Simulation summary

With vdW-DF, we obtain for the (110) surface of WFe2Al (Fm-3m) (6.2 Å film) (remark: not the ground state) a theoretical electronic band gap of 0.00 eV.
Calculations on the (11-20) surface of MgBi2TiO6 (R-3) (8.5 Å film) with DFT (PBEsol) yield a theoretical electronic band gap of 1.65 eV.
With HSE06@PBE, we obtain for a sheet of Ge2SSe (Pmc21) (2 layers) a theoretical electronic band gap of 1.67 eV. As measured, bulk Ge2SSe (alloy, Pnma) has a band gap of 1.38 eV (polarised absorption and photoreflectance).
Calculations on a sheet of rhombohedral Bi2Se3 (R-3m) (2 layers) with HSE06@PBE yield a theoretical electronic band gap of 0.99 eV. In the lab, Bi2Se3 (tetradymite-type layered, R-3m) shows an optical gap of 0.63 eV (few layers, film, 3 layers, optical absorption).
With DFT (PBEsol), we obtain for a two-dimensional structure of SnTiZr₂S₅Se₃ a theoretical electronic band gap of 0.00 eV.
Calculations on the (11-20) surface of SnSi2Ge3 (P3m1) (6.0 Å film, hydrogen-capped) with hybrid DFT (HSE06) yield a theoretical electronic band gap of 2.08 eV.
With DFT (PBEsol), we obtain for a (10-10) film of ZrN (about 8 Å thick, with Mo for the outermost Zr) a theoretical electronic band gap of 0.00 eV.
With PW91, we obtain for LaNaO₂ (I4₁/amd, No. 141) a theoretical electronic band gap of 3.14 eV.
Calculations on MgZnSn2O6 (R3) with DFT (r2SCAN) yield a theoretical electronic band gap of 2.62 eV.
With HSEsol, we obtain for Ti₃GeO₈ (C2/m, No. 12) a theoretical electronic band gap of 2.94 eV.
With MS2, we obtain for the (11-20) surface plane of NbP (P-6m2, No. 187) (9.9 Å thick film) a theoretical electronic band gap of 0.00 eV. When bulk NbP (non-centrosymmetric tetragonal, I41md) is measured, the band gap is 0 eV (metallic, no gap).
Calculations on antifluorite Na₂Se (Fm-3m, No. 225) with HSE06@PBE yield a theoretical electronic band gap of 2.84 eV.
With DFT (PBEsol), we obtain for Sn3SiGe8 (P31m) a theoretical electronic band gap of 0.00 eV.
With hybrid DFT (HSE06), we obtain for TiO₂ (P3₁21, No. 152) a theoretical electronic band gap of 5.06 eV. Measurements on TiO2 (phase not stated) find a band gap of 3.1 eV (298 K).
Calculations on Hg₂MgTe₃ (I-4m2, No. 119) with HSE06@PBE yield a theoretical electronic band gap of 0.84 eV.
With HSE06@PBE, we obtain for a sheet of WMoSTe3 (Cm) (2 layers) a theoretical electronic band gap of 1.18 eV.
With HSE06@PBE, we obtain for the (10-11) surface plane of hexagonal diamond (C) (4.8 Å film with H-terminated surfaces) a theoretical electronic band gap of 3.90 eV. Experimentally, bulk C (diamond, Fd-3m) has a band gap of 5.33 eV (298 K).
Calculations on Sb4Se3Te3 (Cm) with HSE06@PBE (remark: doubtful: a single step from semilocal orbitals may not be sound here) yield a theoretical electronic band gap of 0.20 eV. When Sb2Se1.5Te1.5 (alloy) is measured, the optical gap is 0.09 eV (optical properties).
Calculations on Y₇LaO₈H₈ (P4mm, No. 99) with PBE0@PBE yield a theoretical electronic band gap of 3.94 eV.
With DFT (PBEsol), we obtain for the (111) surface plane of Ti₂Ni (Fm-3m, No. 225) (13.3 Å thick film) a theoretical electronic band gap of 0.00 eV.
With PBE0@PBE, we obtain for the (110) surface plane of cubic CdTe (7.0 Å thick film) a theoretical electronic band gap of 2.85 eV. Measurements on bulk CdTe (β, F-43m) find a band gap of 1.44 eV (300 K).
Calculations on tetragonal MoBaO₄ with DFT (PBEsol) yield a theoretical electronic band gap of 3.76 eV. In the lab, it shows an optical gap of 4.43 eV (at an unstated temperature, by optical absorption, on a single crystal).
Calculations on a two-dimensional structure of Hf₃S₄Se₂ (Cm, No. 8) (thickness of 2 layers) with PBE0@PBE yield a theoretical electronic band gap of 2.21 eV.
With rVV10, we obtain for a two-dimensional structure of YCl₃ (C2/m, No. 12) (thickness of 2 layers) a theoretical electronic band gap of 4.73 eV.